Formula; Symmetry; Case; Functional; Remark; Result; experimental value
monoclinic ZrO2; P21/c, monoclinic; +0.8% biaxial strain in the (100) plane; DFT (PBE); -; "lattice constant a 5.161 Å; b lattice parameter 5.287 Å; lattice parameter c 5.423 Å; crystal density 5.612 g/cm3; average nearest-neighbor distance ⟨dNN⟩ 2.099 Å; shortest bond length from Zr to its first coordination sphere 2.063 Å"; "ZrO2 (P21/c): a = 5.147, b = 5.205, c = 5.319 Å (powder XRD, on the paper's own axes); unstrained ZrO2 (baddeleyite, P21/c): density 5.89 g/cm³ (specific gravity)"
ZrPtSe4; P-3m1, trigonal; -1% uniaxial strain along [11-20]; PBE+D3(BJ); -; "lattice constant a 3.728 Å; lattice parameter c 11.11 Å; crystal density 7.528 g/cm3; average nearest-neighbor distance ⟨dNN⟩ 2.597 Å; shortest bond length from Pt to its first coordination sphere 2.510 Å; longest Pt bond length in the first coordination shell 2.516 Å"; -
hexagonal BN; -; -; rev-vdW-DF2; -; "lattice constant a 2.512 Å; lattice parameter c 6.585 Å; crystal density 2.291 g/cm3; average nearest-neighbor distance ⟨dNN⟩ 1.450 Å; shortest bond length from N to its first coordination sphere 1.450 Å; longest N bond length in the first coordination shell 1.450 Å"; a = 2.504, c = 6.674 Å (hexagonal, graphite-like), density 2.3 g/cm³ (hexagonal, theoretical full density)
Sc2VCo5B2; P4/mbm, tetragonal; -; DFT (PBE); -; "lattice constant a 8.650 Å; lattice parameter c 3.008 Å"; -
Si3C2Sn; I-4m2; at 10 GPa; DFT (PBE); -; "lattice constant a 2.981 Å; lattice parameter c 19.24 Å; crystal density 4.408 g/cm3; average nearest-neighbor distance ⟨dNN⟩ 2.040 Å; shortest bond length from Si to its first coordination sphere 1.849 Å; longest Si bond length in the first coordination shell 1.856 Å"; -
ordered In0.5Al0.5P; P3m1, trigonal; -2% biaxial strain in the (11-20) plane; DFT (PBEsol); -; "lattice constant a 3.956 Å; lattice parameter c 6.454 Å; crystal density 3.799 g/cm3; average nearest-neighbor distance ⟨dNN⟩ 2.386 Å; shortest bond length from Al to its first coordination sphere 2.340 Å; longest Al bond length in the first coordination shell 2.410 Å"; -
Hf6TaNbC8; C2/m, monoclinic; -4.5% biaxial strain in the (001) plane; DFT (r2SCAN); -; "lattice constant a 20.35 Å; b lattice parameter 3.099 Å; lattice parameter c 5.753 Å; crystal density 13.23 g/cm3; average nearest-neighbor distance ⟨dNN⟩ 2.220 Å; shortest bond length from Hf to its first coordination sphere 2.231 Å"; -
YNi2B2C; I4/mmm, tetragonal; -3% uniaxial strain along [001]; DFT (PBE); -; "lattice constant a 3.584 Å; lattice parameter c 10.09 Å; crystal density 6.148 g/cm3; average nearest-neighbor distance ⟨dNN⟩ 1.855 Å; shortest bond length from Y to its first coordination sphere 2.535 Å; longest Y bond length in the first coordination shell 2.535 Å"; unstrained YNi2B2C (I4/mmm): a = 3.529, c = 10.538 Å (300 K)
PbSb2O6-type CaSb2O6; P-31m, trigonal; -; DFT (PBEsol); -; "lattice constant a 5.270 Å; lattice parameter c 5.025 Å; crystal density 5.215 g/cm3; average nearest-neighbor distance ⟨dNN⟩ 2.048 Å; shortest bond length from Ca to its first coordination sphere 2.395 Å; longest Ca bond length in the first coordination shell 2.395 Å"; a = 5.241, c = 5.022 Å
pseudobrookite-type MgTi2O5; -; -; DFT (PBE); -; "lattice constant a 3.755 Å; b lattice parameter 9.814 Å; lattice parameter c 10.12 Å; crystal density 3.565 g/cm3; average nearest-neighbor distance ⟨dNN⟩ 1.900 Å; shortest Ti–X distance (X any atom) 1.814 Å"; a = 3.745, b = 9.728, c = 9.99 Å (diffraction, on the paper's own axes), density 3.58 g/cm³
Ca2AgSn; Amm2, orthorhombic; -2.4% uniaxial strain along [001]; DFT (PBEsol); -; "lattice constant a 4.808 Å; b lattice parameter 3.903 Å; lattice parameter c 11.50 Å; crystal density 4.719 g/cm3; average nearest-neighbor distance ⟨dNN⟩ 3.052 Å; shortest bond length from Sn to its first coordination sphere 2.917 Å"; -
TiSiC2; P63mc, hexagonal; at 12 GPa; DFT (PBE); -; "lattice constant a 3.184 Å; lattice parameter c 10.14 Å; crystal density 3.731 g/cm3; average nearest-neighbor distance ⟨dNN⟩ 1.889 Å; shortest bond length from C to its first coordination sphere 1.852 Å; longest C bond length in the first coordination shell 2.076 Å"; -
27R-SiC; R3m, rhombohedral; -0.75% uniaxial strain along [1-100]; DFT (PBE); -; "lattice constant a 3.078 Å; lattice parameter c 68.39 Å; crystal density 3.189 g/cm3; average nearest-neighbor distance ⟨dNN⟩ 1.887 Å; shortest bond length from C to its first coordination sphere 1.886 Å; longest C bond length in the first coordination shell 1.904 Å"; unstrained SiC (27R, R3m): a = 3.08, c = 68 Å, density 3.21 g/cm³
α-Ta5Si3; I4/mcm; +2.4% biaxial strain in the (001) plane; DFT (PBEsol); -; "lattice constant a 6.662 Å; lattice parameter c 11.62 Å; crystal density 12.74 g/cm3; average nearest-neighbor distance ⟨dNN⟩ 2.585 Å; shortest bond length from Si to its first coordination sphere 2.456 Å; longest Si bond length in the first coordination shell 2.904 Å"; unstrained Ta5Si3 (I4/mcm): a = 6.516, c = 11.873 Å (experimental value quoted from Jiang and Junru 1988), density 13.06 g/cm³ (given as specific gravity)
RbScO2; P63/mmc, hexagonal; -1.5% biaxial strain in the (0001) plane; DFT (PBE); -; "lattice constant a 3.236 Å; lattice parameter c 12.95 Å; crystal density 4.595 g/cm3; average nearest-neighbor distance ⟨dNN⟩ 2.335 Å; shortest bond length from O to its first coordination sphere 2.166 Å; longest O bond length in the first coordination shell 2.166 Å"; unstrained RbScO2 (β, P63/mmc): a = 3.25, c = 12.79 Å (X-ray diffraction)
GeSi2N4; P21/m, monoclinic; -1% biaxial strain in the (010) plane; DFT (PBEsol); -; "lattice constant a 7.670 Å; b lattice parameter 2.978 Å; lattice parameter c 7.695 Å; crystal density 4.018 g/cm3; average nearest-neighbor distance ⟨dNN⟩ 1.740 Å; shortest bond length from Si to its first coordination sphere 1.721 Å"; -
KYSi2O6; P4/mmm, tetragonal; at 4 GPa; DFT (PBEsol); -; "lattice constant a 3.596 Å; lattice parameter c 7.139 Å; crystal density 5.040 g/cm3; average nearest-neighbor distance ⟨dNN⟩ 1.924 Å; K-site bond length averaged over the 12 nearest neighbours 2.606 Å"; -
Ba3W2O9; R-3c, rhombohedral; -; DFT (LDA); -; "lattice constant a 10.02 Å; lattice parameter c 13.69 Å; crystal density 7.723 g/cm3; average nearest-neighbor distance ⟨dNN⟩ 2.079 Å; shortest bond length from O to its first coordination sphere 1.817 Å; longest O bond length in the first coordination shell 2.067 Å"; a = 10.14, c = 13.973 Å (Cs3Tl2Cl9 type, neutron powder diffraction)
ordered Si0.5Sn0.5; R3m, rhombohedral; -; DFT (PBEsol); -; "lattice constant a 4.236 Å; lattice parameter c 72.76 Å; crystal density 4.526 g/cm3; average nearest-neighbor distance ⟨dNN⟩ 2.594 Å; shortest Sn–X distance (X any atom) 2.593 Å"; -
ordered Ge1.5Si1.5N4; Pm, monoclinic; -1.5% uniaxial strain along [100]; DFT (PBEsol); -; "lattice constant a 7.705 Å; b lattice parameter 3.001 Å; lattice parameter c 7.854 Å; crystal density 4.341 g/cm3; average nearest-neighbor distance ⟨dNN⟩ 1.766 Å; shortest bond length from N to its first coordination sphere 1.733 Å"; -
La2ZnTi3O10; I-4m2, tetragonal; +0.5% biaxial strain in the (001) plane; DFT (PBE); -; "lattice constant a 3.860 Å; lattice parameter c 27.20 Å; crystal density 5.299 g/cm3; average nearest-neighbor distance ⟨dNN⟩ 1.992 Å; shortest bond length from La to its first coordination sphere 2.507 Å; longest La bond length in the first coordination shell 2.925 Å"; -
CuInSn; I4mm, tetragonal; -; rev-vdW-DF2; -; "lattice constant a 3.195 Å; lattice parameter c 12.40 Å; crystal density 7.797 g/cm3; average nearest-neighbor distance ⟨dNN⟩ 2.865 Å"; -
HfFe6Si6; P6/mmm, hexagonal; -; DFT (PBE); not the ground state; "lattice constant a 4.894 Å; lattice parameter c 7.767 Å; crystal density 7.032 g/cm3; average nearest-neighbor distance ⟨dNN⟩ 2.421 Å"; -
Mn3Fe3Sn2; P-6m2, hexagonal; -; DFT (PBE); -; "lattice constant a 5.478 Å; lattice parameter c 4.273 Å; crystal density 8.521 g/cm3; average nearest-neighbor distance ⟨dNN⟩ 2.534 Å; shortest bond length from Sn to its first coordination sphere 2.743 Å; longest Sn bond length in the first coordination shell 2.762 Å"; -
BiSbTe2; P3m1, trigonal; -1.2% biaxial strain in the (0001) plane; PBE+D3(BJ); -; "lattice constant a 4.311 Å; lattice parameter c 23.91 Å; crystal density 7.587 g/cm3; average nearest-neighbor distance ⟨dNN⟩ 3.047 Å; shortest bond length from Te to its first coordination sphere 3.003 Å; longest Te bond length in the first coordination shell 3.410 Å"; -
ordered Hg0.5Zn0.5S; P63mc, hexagonal; -; DFT (r2SCAN); -; "lattice constant a 3.973 Å; lattice parameter c 13.22 Å; crystal density 6.064 g/cm3; average nearest-neighbor distance ⟨dNN⟩ 2.387 Å"; -
Pd3Bi2S2; R-3m; -; DFT (PBEsol); -; "lattice constant a 6.049 Å; lattice parameter c 13.39 Å; crystal density 9.408 g/cm3; average nearest-neighbor distance ⟨dNN⟩ 2.487 Å"; -
WMoS4; P-6m2; -; PBE+D3(BJ); -; "lattice constant a 3.151 Å; lattice parameter c 12.10 Å; crystal density 6.512 g/cm3; average nearest-neighbor distance ⟨dNN⟩ 2.403 Å; shortest bond length from W to its first coordination sphere 2.407 Å; longest W bond length in the first coordination shell 2.407 Å"; -
CrNiSe2; P-3m1, trigonal; +1.6% uniaxial strain along [1-100]; DFT (PBEsol); -; "lattice constant a 3.633 Å; lattice parameter c 5.514 Å; crystal density 7.151 g/cm3; average nearest-neighbor distance ⟨dNN⟩ 2.483 Å; shortest bond length from Se to its first coordination sphere 2.472 Å; longest Se bond length in the first coordination shell 2.527 Å"; -
CuAu-ordered GaP0.5As0.5; -; -0.8% biaxial strain in the (001) plane; DFT (PBE); -; "lattice constant a 3.944 Å; lattice parameter c 5.664 Å; crystal density 4.623 g/cm3; average nearest-neighbor distance ⟨dNN⟩ 2.413 Å; shortest bond length from Ga to its first coordination sphere 2.398 Å; longest Ga bond length in the first coordination shell 2.459 Å"; -
NaLiCrO3; P1, triclinic; -; PBE+U; -; "lattice constant a 5.107 Å; b lattice parameter 5.166 Å; lattice parameter c 5.416 Å"; -
Ta2O5; Cmmm, orthorhombic; +3% biaxial strain in the (001) plane; DFT (PBE); -; "lattice constant a 3.987 Å; b lattice parameter 13.54 Å; lattice parameter c 3.878 Å; crystal density 7.007 g/cm3; average nearest-neighbor distance ⟨dNN⟩ 1.979 Å; shortest bond length from O to its first coordination sphere 1.940 Å"; unstrained Ta2O5 (phase not stated): density 8.2 g/cm³ (given as specific gravity)